Simulation summary

With PBE+U, we obtain for KMnOF₃ (space group Pbam) an atomic volume of 15.0 Å³/atom.
With Stillinger-Weber (force field), we obtain for CdZn₂S₃ (space group P6₃mc) a single-crystal elastic constant C44 of 27.79 GPa.
With RPBE, we obtain for ordered Hg₀.₅Zn₀.₅S₀.₅Se₀.₅ (space group R3m) (remark: without LO-TO splitting) a highest-frequency Γ mode without LO–TO splitting of 288 cm⁻¹.
With HSE06@PBE, we obtain for barium selenate (BaSeO₄) (space group F4̄3m) a theoretical E_gap of 5.26 eV.
Calculations on BGaAlSb₃ (space group P3m1) with PET-MAD-S 1.6 (machine-learned potential) yield an atomic volume of 25.4 Å³/atom.
With DFT (PBE), we obtain for Ru4Ge3Sn (space group R3) (+2.4% biaxial strain in the (0001) plane) an E(ε) − E(0) of 16.78 meV per atom and a mean biaxial stress (tension positive) of 6.952 GPa.
With DFT (PBEsol), we obtain for tantala (Ta₂O₅) (space group I4/mmm) a theoretical minimum direct energy gap of 1.590 eV. Measurements on Ta2O5 (Amm2) find a band gap of 4.0 eV (powder, diffuse reflectance).
With mBJ, we obtain for PbSc₂B₂O₇ (space group R32) (remark: doubtful) an electron effective mass of 4.83 m0.
Calculations on TaVCrC (space group P3̄m1) with DFT-LDA yield a lattice parameter a of 2.934 Å, a lattice constant c of 12.57 Å, a volumetric mass density of 10.49 g/cm³ and an average nearest-neighbor distance of 2.188 Å.
With LDA (VWN), we obtain for β-Bi₂Pd ([110] axis strained uniaxially by -3.6%) a density of states within about 0.2 eV of the Fermi energy of 0.405 states/eV per atom and a mean carrier speed at the Fermi energy of 8.897 10⁵ m/s.
With PW91, we obtain for La₂TiScO₆ (space group P4/mmm) (remark: doubtful: it includes the strain energy of another functional's geometry) a ΔEf of -3.50 eV/atom.
Calculations on SrPbHfTiO6 (space group Pmm2) with B3LYP yield a theoretical minimum direct energy gap of 4.782 eV.
Calculations on ordered Hf₀.₂₅Ti₀.₇₅N (space group Pm3̄m) with DFT (PBE) yield a density of states within about 0.2 eV of the Fermi energy of 0.411 states/eV per atom.
Calculations on B20 nickel monosilicide (-1% (001) biaxial strain) with PET-OMat-S (machine-learned potential) yield an E(ε) − E(0) of 0.995 meV per atom and a mean biaxial stress (tension positive) of -1.340 GPa.
Calculations on W2AlN (space group P63/mmc) (-1% biaxial strain in the (11-20) plane) with DFT (PBE) yield a lattice parameter a of 2.823 Å, a lattice constant c of 14.74 Å, a volumetric mass density of 13.20 g/cm³, an average nearest-neighbor distance of 2.321 Å, a minimum first-shell distance around Al of 2.760 Å and a first-shell Al bond distance (max.) of 2.869 Å.
Calculations on yellow indium(III) iodide (-1.5% (001) biaxial strain) with PET-MAD-S 1.6+D3(BJ) (machine-learned potential) yield an atomic volume of 42.2 Å³/atom.
With PBE+U, we obtain for Rb₂KNi₂F₇ (space group I4/mmm) an atomic volume of 15.5 Å³/atom.
Calculations on SnSrHf₂O₆ (space group Amm2) with SevenNet-0+D3(BJ) (machine-learned potential) yield an atomic volume of 14.1 Å³/atom.
Calculations on TaGeSi (space group I4mm) with DFT (PBE) yield a volumetric mass density of 9.973 g/cm³, an average nearest-neighbor distance of 2.735 Å, a lattice parameter a of 3.345 Å, a lattice constant c of 8.381 Å and an average Ta-site bond length (10 nearest neighbors) of 2.755 Å.
Calculations on ordered In₀.₅Al₀.₅N (space group P3m1) with DFT (PBEsol) (remark: doubtful) yield a direction-averaged optical dielectric constant of 6.359 and a n_avg (long-wavelength limit, mean over directions) of 2.522.
With DFT (PBE), we obtain for cubic strontium chloride a bulk modulus of 34 GPa. Experimentally, it has a bulk modulus of 32.83 GPa (fluorite, 300 K, isothermal, from single-crystal constants, pulse ultrasonic elastic constants).
With SevenNet-l3i5 (machine-learned potential), we obtain for Si3C5 (space group P-43m) (-1.5% biaxial strain in the (001) plane) an E(ε) − E(0) of 5.336 meV per atom and a mean biaxial stress (tension positive) of -6.129 GPa.
With DFT (PBEsol), we obtain for PbZrO₂Se (space group P4/mmm) (12 GPa) a mh* (harmonic average over directions) of 0.150 m0.
With r2SCAN meta-GGA, we obtain for Sr₃V₂O₅F₂ (space group I4/mmm) a total magnetic moment per atom of 0.00 μB/atom.
With revTPSS, we obtain for Hf₂VN₃ (space group P2₁/m) (ferromagnetically ordered) a density of states within about 0.4 eV of the Fermi energy of 0.373 states/eV per atom, a spin polarization around the Fermi energy of 14.25 % and a largest local magnetic moment (spin contribution) of 1.295 Bohr magnetons.
Calculations on TiNbMo₂ (space group P2/m) with PET-OMAD-S (machine-learned potential) yield a lowest zone-centre optic mode frequency (negative when imaginary) of 155.8 cm⁻¹.
With HSE06@PBE, we obtain for alpha-PbO (space group P4/nmm) a theoretical E_gap of 1.95 eV. In experiments on PbO (P4/nmm), the band gap is 1.8 eV (tetragonal alpha-PbO (litharge), single crystal, reflectivity).
With MACE-MPA-0 (machine-learned potential), we obtain for ordered CuGa₀.₅Al₀.₅O₂ (space group P3̄m1) (+2.4% (101̄0) biaxial strain) an E(ε) − E(0) of 13.22 meV per atom and a mean biaxial stress (tension positive) of 7.763 GPa.
With DFT (PBEsol), we obtain for ordered GaP₀.₅Sb₀.₅ (space group R3m) an atomic volume of 24.2 Å³/atom.
With PET-OMat-S (machine-learned potential), we obtain for ordered InP₀.₂₅As₀.₅Sb₀.₂₅ (space group Cm) a bulk modulus of 46 GPa.
Calculations on GaAl₂P₃ (space group P3m1) (in the InAl₂P₃ lattice) with DFT-LDA yield a static k value of 11.9.
Calculations on Ta₂Se₅ (space group Cmmm) with HSE06 hybrid DFT yield a theoretical E_gap of 0.00 eV.